Formula & Symmetry & System & experiment & Method & Remark & Result \\
\hline
Ge4Si & Imma & - & - & PBEsol & doubtful: the gap is so narrow that the bands may be inverted & hole eff. mass (directional harmonic avg.) 0.075 mₑ \\
cubic BaTiO₃ & - & - & BaTiO3 (P4mm): highest zone-centre phonon 515 cm⁻¹ (single crystal, Raman) & PBEsol & without LO-TO splitting & highest-frequency Γ mode without LO–TO splitting 464 cm⁻¹ \\
Fe₆CoPt₅ & P4/mmm & - & - & EAM (force field) & - & compression modulus 188 GPa \\
BiRuFe₂O₆ & R3 & +1% (0001) biaxial strain & - & PBEsol & doubtful & calculated band gap 0.00 eV \\
CdHgS₂ & P4̄m2 & shear strain of +2.25% between the [110] and [001] directions & - & CHGNet 0.3.0+D3(BJ) (machine-learned potential) & - & softest optical mode frequency at q = 0 (negative if unstable) 37.69 cm⁻¹ \\
PbTiO₃ & R32 & cell parameters taken from PbSnO₃ & - & PBE & - & mean distance to the closest neighbouring atom 2.121 Å; average distance from the Ti site to its 6 nearest neighbors 2.070 Å \\
AgCl & F4̄3m & - & AgCl (phase not stated): band gap 3.2 eV (50 K) & r2SCAN & - & calculated band gap 1.60 eV \\
Ni₃Cu & I4/mmm & - & - & BLYP & - & N(E) within ~0.2 eV of EF 1.249 states/eV per atom; average band velocity magnitude at EF 2.127 10⁵ m/s; spin polarisation near the Fermi level -68.38 %; maximum local spin moment 0.521 μ_B \\
Ga2ScAlO6 & P1 & +0.5% biaxial strain in the (100) plane & - & PBE0+D3(BJ)-ATM & - & calculated Eg (direct) 5.786 eV \\
Al₂Au & I4/mcm & +2.25% (110) biaxial strain, out-of-plane dimension fixed & - & PBE & - & N(E) within ~0.2 eV of EF 0.367 states/eV per atom \\
Ba₂LaNbO₆ & C2/m & -1.2% (001) biaxial strain & - & PBEsol & - & softest optical mode frequency at q = 0 (negative if unstable) 76.94 cm⁻¹ \\
MoNb₇N₈ & P2/m & - & - & PBE & doubtful: it includes the strain energy of another functional's geometry & formation enthalpy -0.88 eV/atom \\
WS₃ & Imma & -1% (010) biaxial strain & - & PBE & - & N(E) within ~0.2 eV of EF 0.513 states/eV per atom \\
Cs₂Se & P6₃/mmc & - & - & PBE+D3(BJ) & - & volume per atom 40.4 A^3/atom \\
MgZn₅O₆ & Cm & -3.6% (001) biaxial strain & - & PBE & - & volume per atom 11.9 A^3/atom \\
CoV₂Se₄ & C2/m & uniaxial strain ε = -1% along [100] & - & LDA & - & N(E) within ~0.2 eV of EF 0.715 states/eV per atom; strain-induced change in total energy 0.962 meV atom⁻¹; uniaxial tensile stress (negative in compression) -2.042 GPa \\